DFT results

1. KHg (P-1): r2SCAN meta-GGA volume 37.4 Å^3/atom [experiment: volume 36.73 Å³/atom (diffraction)]
2. BaPt2Al5 (Immm): r2SCAN meta-GGA volume 20.0 Å^3/atom
3. rocksalt zirconium(IV) carbide, NSP calculation: r2SCAN meta-GGA volume 13.1 Å^3/atom [experiment: ZrC (Fm-3m): volume 12.98 Å³/atom (298 K, diffraction)]
4. Sr2CaI6 (P4_2/mnm): HSE06 hybrid DFT volume 47.3 Å^3/atom
5. C15 Laves phase BaPd2 (Fd-3m): r2SCAN meta-GGA volume 21.4 Å^3/atom
6. La2Pd12Si7 (P-6), NSP calculation: r2SCAN meta-GGA volume 16.1 Å^3/atom
7. Mn3Sn2 (Pnma): r2SCAN meta-GGA volume 18.5 Å^3/atom
8. Er2Co2Sn (Cmmm): r2SCAN meta-GGA volume 20.1 Å^3/atom
9. TlFeMo2O8 (P-3): r2SCAN+U+rVV10 volume 15.8 Å^3/atom
10. CuHg2GaSe4 (I-4): r2SCAN meta-GGA volume 25.4 Å^3/atom
11. CdSn7(SCN)8F8 (Cm): HSE06+D3 volume 18.9 Å^3/atom
12. Sr8Y3Cu8CrNb4O32 (Cm): r2SCAN+U volume 12.3 Å^3/atom